LaBeON (space group I2_12_12_1)
functional: r²SCAN
atomic volume: 12 Å³ per atom

PdAsS (space group P2_13)
functional: r2SCAN+rVV10
atomic volume: 18 Å³ per atom
experiment: volume 17.56 Å³/atom (diffraction)

CsTaSe3 (space group Cmc2_1)
functional: r2SCAN+rVV10
theoretical bandgap energy: 0.1 eV

VO (space group P6_3/mmc)
functional: r²SCAN
atomic volume: 10 Å³ per atom
experiment: VO (Fm-3m): volume 8.57 Å³/atom (diffraction)

MgBr2 (space group P-3m1)
functional: HSE06
theoretical minimum direct energy gap: 5.58 eV
experiment: band gap 8.2 eV

NaLa2Cu2Br2 (space group P-6m2)
functional: phonons alone in PBEsol, at 300 K
electron mean free path λ (300 K): 2.7 nm

TiNb4Te4 (space group I4/m)
functional: r²SCAN
density: 7.83 g cm⁻³
cohesive energy: 4.86 eV atom⁻¹
DOS at the Fermi level: 0.603 per eV per atom

Zr4Ni3AuPb4 (space group P-43m)
functional: r²SCAN
density: 10.42 g cm⁻³
signed distance to the hull of all other phases (positive above): 44 meV per atom
cohesive energy: 4.72 eV atom⁻¹
DOS at the Fermi level: 0.28 per eV per atom

Cs3Sn2Br9 (space group P-3m1)
functional: r2SCAN+rVV10
density: 4.48 g cm⁻³
signed distance to the hull of all other phases (positive above): 8 meV per atom
cohesive energy: 3.03 eV atom⁻¹

RbHClF (space group Pmc2_1)
functional: r²SCAN
G-modulus: 6.2 GPa
tensile modulus: 16.4 GPa

LaBi3 (space group Pm-3m)
functional: PBEsol
formation enthalpy: -0.6 eV atom⁻¹

NaIr2Si2 (space group I4/mmm)
functional: r²SCAN
magnetic moment: 0.0 μB per atom

Li2AgPb (space group Fm-3m)
functional: PBEsol
logarithmic average phonon frequency ω_log: 6.4 meV
defect-free London length λL: 36 nm
clean-limit coherence length: 435 nm
superconducting gap variation over the Fermi surface: 45 %
λep⟨(ħω)²⟩: 161 meV²

Ni3Sb (space group I4/mmm)
functional: r²SCAN
formation enthalpy: -0.1 eV atom⁻¹
experiment: Ni3Sb (δ, Pmmn): formation enthalpy -75.3 kJ/mol

PdPt2Ga6 (space group P-3m1)
functional: PBEsol
atomic volume: 17 Å³ per atom

NiCr2Se2S2 (space group C2/m)
functional: r²SCAN
formation enthalpy: -0.7 eV atom⁻¹

Li2NiMnO4 (space group P2/m)
functional: r2SCAN+U
density: 4.62 g cm⁻³
signed distance to the hull of all other phases (positive above): 37 meV per atom

LuCrSeS (space group R3m)
functional: r²SCAN
atomic volume: 27 Å³ per atom

CaCoB4 (space group Cmmm)
functional: phonons alone in PBEsol, at 300 K
electron mean free path λ (300 K): 14.9 nm

Sn3(BO3)F3 (space group R3)
functional: HSE06
theoretical bandgap energy: 3.3 eV

SrInPbH (space group P3m1), element: Sr
functional: PET-OMAD, harmonic, on a structure that the potential relaxed and DFT didn't
rms displacement of Sr along one axis at 298 K from a machine-learned potential: 0.166 Å

RaAcPtAu3 (space group P3m1)
functional: linear response in PBEsol
electron-phonon coupling constant: 0.42

Cu2ZnSnS4 (space group I-4)
functional: r2SCAN+rVV10
average electron effective mass: 0.14 m₀

CsAg2PS4 (space group I222)
functional: r2SCAN+rVV10
magnetic moment: 0.0 μB per atom